NbTe2, Sb dopant on a Nb site (Sb_Nb) in a sheet, 1 of 12 replaced | GGA-PBE | calculated energy of the lowest unoccupied state relative to the highest occupied state 0.000 eV
NaLiCu2O4 in P-1 | GGA-PBE | heat of formation -1.0 eV per atom
hexagonal Cu2ScN2I in P-6m2, (11-20) surface, thickness t = 6.5 Å | LDA (remark: doubtful: it includes the strain energy of another functional's geometry) | surface energy per unit area 0.7 J/m2
sulvanite-type TaCu3S4 in P-43m, Sb dopant on a S site (Sb_S), 1 of 16 replaced | GGA-PBE | unit-cell parameter a 5.593 angstrom | mean dopant-site bond length (CN = 4) 2.647 angstrom | ΔV_atom/V_atom 1.419 %
tetragonal FeZr2, neutral H in an interstitial position (H_i), simulation box of 24 atoms | r2SCAN+SOC | electronic density of states near the Fermi level (within about 0.4 eV) 0.954 states/eV per atom
cubic GaP | GGA-PBE | V/N 21 Å^3/atom [experimental value: volume 20.24 Å³/atom (diffraction)]
rock-salt ScN, (0 0 1) surface, thickness t = 4.5 Å | PBE+D2 | valence band maximum below the vacuum level 3.4 eV
orthorhombic AlIn2P3 in Imm2, (0 1 0) surface, thickness t = 18.2 Å | HSE06@PBE | EA 3.8 eV
trigonal GaLiS2 in P3m1, neutral Li-on-Ga antisite defect (Li_Ga), simulation box of 36 atoms | r²SCAN (remark: doubtful: the moment doesn't fit the electron count, so bands are partly filled on this k-mesh) | net spin magnetic moment per cell 0.988 μ_B | highest spin moment of any atom 0.394 μ_B
rhombohedral Al2NP in R-3m | GGA-PBEsol | electronic density of states near the Fermi level (within about 0.4 eV) 0.196 states/eV per atom
orthorhombic AlFe2B2 in Cmmm, N dopant on a B site (N_B), 25% N doping | rSCAN | electronic density of states near the Fermi level (within about 0.4 eV) 0.502 states/eV per atom | spin polarisation near the Fermi level -40.40 % | net spin magnetic moment per cell 5.811 μ_B | highest spin moment of any atom 1.708 μ_B
NbSF2 in P4/mmm, neutral S vacancy, 32-atom cell | GGA-PBE | electronic density of states near the Fermi level (within about 0.4 eV) 0.577 states/eV per atom
4H-SiC in P63mc, (10-10) surface, film thickness: 5.4 Å, termination: H | LDA | valence band maximum below the vacuum level 5.2 eV
monoclinic Fe2PAsSe6 in Cm | rev-vdW-DF2 (remark: doubtful) | unit-cell edge length c 6.473 angstrom
rock-salt NbC in Fm-3m, (0 0 1) surface, thickness t = 9.0 Å | GGA-PBE | average nearest-neighbor distance 2.144 angstrom | film thickness t from the outermost nuclear positions 6.799 angstrom | minimum nearest-neighbour distance 2.049 angstrom
monoclinic InScSi2O7 in C2 | B3LYP | calculated max. energy gap near E_F 5.749 eV | calculated energy of the lowest unoccupied state relative to the highest occupied state 5.749 eV